Simulation summary

delafossite CuAlO2 (space group R-3m) / LDA / directional harmonic mean hole mass ⟨1/m$_{h}$*⟩⁻¹: 2.225 m_e [experimental value: hole mass = 0.9 m_e (delafossite 3R, single crystal, in the basal plane, 300 K, ARPES)]
BeCd$_{3}$S$_{4}$ (space group I$\bar{4}$2m, no. 121) / mTASK / directional harmonic mean hole mass ⟨1/m$_{h}$*⟩⁻¹: 0.504 m_e
Ba$_{2}$CdN$_{2}$ (space group I4/mmm, no. 139) / PBEsol (remark: doubtful) / directional harmonic mean hole mass ⟨1/m$_{h}$*⟩⁻¹: 0.654 m_e
orthorhombic HgO / r2SCAN+rVV10 / directional harmonic mean hole mass ⟨1/m$_{h}$*⟩⁻¹: 1.221 m_e